DFT results

* Co3Ni2Si10 (C2/m), -2% uniaxial strain along [001]: LDA theoretical band-gap energy 0.00 eV
* cubic germanium telluride: rVV10 a 6.094 Å, crystal density 5.878 g/cm^3, ⟨dNN⟩ 3.047 Å, minimum pair distance r_min around Ge sites 3.047 Å; vs measured: a = 5.986 Å (diffraction), density = 6.16 g/cm³ (cubic, 298 K)
* trigonal ordered Sn0.5Ge0.25Si0.25 (#156): PBEsol a 4.258 Å, unit-cell edge length c 7.028 Å, crystal density 5.088 g/cm^3, ⟨dNN⟩ 2.516 Å
* Ta5VN6 (P-6): PBEsol cell volume per atom 10.9 Å³/atom